Within DFT-PBEsol, HgZnTe2 (R3m) is found to have a density of 6.977 g/cm³, a mean distance to the nearest neighbour of 2.675 Å, a lattice constant a of 4.438 Å, a lattice constant c of 21.82 Å and a shortest distance from Hg to another atom of 2.782 Å. TeMoO₆ (P4/mmm) (at 3 GPa) was studied in DFT-PBEsol, where its lattice constant a equals 3.777 Å, its lattice constant c equals 7.548 Å, its density equals 4.927 g/cm³, its mean distance to the nearest neighbour equals 1.882 Å, its shortest distance from Mo to its first shell of neighbours equals 1.871 Å and its longest distance from Mo to its first shell of neighbours equals 1.889 Å. Within DFT-PBE, SnO₂ (stannic oxide) (P4₂/nmc) is found to have a volume of 12.2 Å³/atom. Experiment gives SnO2 (P42/mnm) a volume of 11.92 Å³/atom (diffraction). Within DFT-PBEsol, Nb2Cu (P4/mmm) is found to have a formation energy of 0.66 eV/atom. Within GFN1-xTB (tight binding), AlAs (aluminum arsenide) (-3% biaxial strain in the (001) plane, other dimensions held) is found to have an energy relative to the unstrained cell of 19.32 meV/atom and a mean in-plane stress, positive in tension of -5.159 GPa. GaAlN2 (P3m1) was studied in DFT-r2SCAN, where its calculated band gap equals 3.01 eV. Sn3C2Ge (Cm) was studied in rSCAN, where its density of states within about 0.4 eV of the Fermi level equals 0.092 states/eV per atom. Within PET-OMAD-S (machine-learned potential), Al₂ScB₅N₈ (Cm) is found to have a volume of 7.9 Å³/atom. Within DFT-PBEsol, a sheet of WSe2 (+0.5% biaxial strain in its plane) is found to have an ionization energy of 5.16 eV. A nanosheet of TaS₂ (tantalum(IV) sulfide) (+2% biaxial strain in its plane) was studied in DFT-PBEsol, where its lowest optical phonon at the zone centre (negative if imaginary) equals 214.9 cm⁻¹. SnCdLi₂ (Fm-3m) was studied in DFT-PBEsol, where its lowest optical phonon at the zone centre (negative if imaginary) equals 81.78 cm⁻¹. A nanosheet of SnPbS₂ was studied in DFT-PBEsol, where its mean electron effective mass equals 0.20 m_e. Within DFT (LDA), HfBaN₂ (R3m) (+2.4% biaxial strain in the (0001) plane) is found to have a calculated smallest direct gap of 2.127 eV. Measurements on unstrained HfBaN2 (P4/nmm) find a smallest direct gap of 2.18 eV (298 K, diffuse reflectance). Within LAK, PbSc₂S₄ (Pnma) (+2.4% biaxial strain in the (001) plane) is found to have a calculated smallest direct gap of 2.217 eV. Within SevenNet-0 (machine-learned potential), Pb3SSe2 (Immm) (-1.2% biaxial strain in the (001) plane) is found to have a volume of 28.7 Å³/atom. Within DFT-HSE06, FeSi (Fm-3m) (remark: not the ground state) is found to have a largest spin moment on one atom of 2.917 μB.